r²SCAN+rVV10 gives Sn2TiS3Se3 (space group P3m1) a mean atomic volume of 23.5 Å³/atom. SCAN+rVV10 predicts that GaAl3SbAs3 (space group R3m) has a mean atomic volume of 24.1 Å³/atom. r2SCAN predicts that ottemannite (tin sesquisulfide) (+1.5% [010] uniaxial strain) has a mean atomic volume of 24.9 Å³/atom. Experiment gives unstrained Sn2S3 (Pnma) a volume of 23.34 Å³/atom (diffraction). r²SCAN+SOC gives Al6WMoTi4 (space group C2/m, monoclinic) (+1.6% [010] uniaxial strain) a mean atomic volume of 15.7 Å³/atom. TM gives PdLaAs2 (space group R-3m, rhombohedral) a mean atomic volume of 20.8 Å³/atom. LDA predicts that Al2GaBAs4 (space group Amm2, orthorhombic) has a mean atomic volume of 19.9 Å³/atom. r2SCAN gives HgPdZr4 (space group P4/mmm, tetragonal) a mean atomic volume of 21.2 Å³/atom. r²SCAN+rVV10 predicts that rock-salt magnesium selenide (space group Fm-3m, cubic) has a mean atomic volume of 20.2 Å³/atom. PBEsol predicts that Nb4Li3 (space group P6/mmm) has a mean atomic volume of 15.9 Å³/atom. PBEsol gives Al4InSb5 (space group Cm, monoclinic) a mean atomic volume of 30.2 Å³/atom. PET-OMat-S (machine-learned potential) predicts that Fe2MgO3 (space group C2/m, monoclinic) (remark: not the ground state; doubtful) has a mean atomic volume of 10.3 Å³/atom. EAM (force field) predicts that WFe2Ni (space group P4/mmm) (at 7.5 GPa) (remark: doubtful: it relaxed to a cell whose proportions differ from the given one's by over 8%) has a mean atomic volume of 11.6 Å³/atom. HSE06 gives Mg3Ba3Sb2AsH3 (space group R3, rhombohedral) a mean atomic volume of 24.6 Å³/atom. r²SCAN+D4+SOC gives Ca3Na3AsSb2 (space group P-62m, hexagonal) a mean atomic volume of 27.1 Å³/atom. r²SCAN+SOC gives Tl2ZnGeS4 (space group I-42m) a mean atomic volume of 23.9 Å³/atom. PBEsol+D3 predicts that RbKTe (space group P4/nmm) has a mean atomic volume of 42.2 Å³/atom. LDA predicts that HgAs2 (space group P-3m1, trigonal) has a mean atomic volume of 21.5 Å³/atom. SevenNet-l3i5 (machine-learned potential) predicts that Ga2SrGe2O8 (space group P-3, trigonal) has a mean atomic volume of 15.8 Å³/atom. Measurements on Ga2SrGe2O8 (P21/c) find a volume of 14.68 Å³/atom (diffraction). HSE06 gives ScSi2 (space group Cmcm) a mean atomic volume of 16.6 Å³/atom. Experiment gives ScSi2 (P6/mmm) a volume of 15.02 Å³/atom (diffraction). r²SCAN+D3(BJ)-ATM gives Cs2MgI2Br2 (space group I4/mmm) a mean atomic volume of 39.8 Å³/atom. PBEsol predicts that Al3BP4 (space group P-4m2) has a mean atomic volume of 18.1 Å³/atom. r²SCAN+rVV10 predicts that Ni2ZrSi2 (space group I4/mmm, tetragonal) (+0.75% [001] uniaxial strain) has a mean atomic volume of 13.5 Å³/atom. When unstrained Ni2ZrSi2 (I4/mmm) is measured, the volume is 13.61 Å³/atom (diffraction). r2SCAN predicts that NbAsS (space group Immm, orthorhombic) (+3% [001] uniaxial strain) has a mean atomic volume of 17.8 Å³/atom. MACE-MPA-0 (machine-learned potential) gives NiNbAs (space group P-62m, hexagonal) a mean atomic volume of 14.4 Å³/atom.